Computed values

Pd5Se4 in P21/c
functional: vdW-DF2
formation energy: -0.26 eV/atom

Fe3Co5Ni2 in Cm, No. 8
functional: BEEF-vdW
remark: doubtful: it includes the strain energy of another functional's geometry
formation energy: 0.05 eV/atom

SrCa5Zn6 in Cmmm
functional: hybrid DFT (HSE06)
remark: doubtful: it includes the strain energy of another functional's geometry
formation energy: -0.16 eV/atom

chalcostibite copper antimony disulfide in Pnma, No. 62
functional: hybrid DFT (HSE06)
formation energy: -0.30 eV/atom
lab value: formation enthalpy = -127 kJ/mol (at 298 K, by electromotive force measurements)

TiSiSb in P4/nmm, No. 129
functional: DFT (LDA)
remark: doubtful: it includes the strain energy of another functional's geometry
formation energy: -0.56 eV/atom

CsRbNb2N4 in F-43m, No. 216
functional: DFT (LDA)
formation energy: -1.04 eV/atom

HfPd2Au in P4/mmm, No. 123
functional: BLYP
remark: doubtful: it includes the strain energy of another functional's geometry
formation energy: -0.62 eV/atom

irarsite (IrAsS) in P2_13, No. 198
functional: DFT (PBEsol)
formation energy: -0.66 eV/atom

Sr2Na4SeS3 in Cm, No. 8
functional: DFT (LDA)
remark: doubtful: it includes the strain energy of another functional's geometry
formation energy: -1.56 eV/atom

MoSi2 in Pnma
functional: r2SCAN+SOC
formation energy: -0.46 eV/atom
lab value: MoSi2 (I4/mmm): formation enthalpy = -31.48 kcal/mol (298 K)

GeAsSe in C2/m, No. 12, 2D sheet, number of layers: 1
functional: r2SCAN+D3(BJ)
formation energy: -0.04 eV/atom

PdPbF6 in R-3m, No. 166
functional: hybrid DFT (HSE06)
formation energy: -1.79 eV/atom

MoCoSi in F-43m
functional: DFT (LDA)
remark: doubtful: it includes the strain energy of another functional's geometry
formation energy: -0.28 eV/atom

Ti3Nb3C2As2 in Cm
functional: DFT (r2SCAN)
formation energy: -0.89 eV/atom

yttrium orthoaluminate in Pnma, No. 62
functional: rMS-RPBEl
remark: doubtful: it includes the strain energy of another functional's geometry
formation energy: -3.21 eV/atom
lab value: formation enthalpy = -1813.4 kJ/mol (perovskite, 298 K)

SrMg2PtSi in I4mm, No. 107
functional: DFT (r2SCAN)
formation energy: -0.65 eV/atom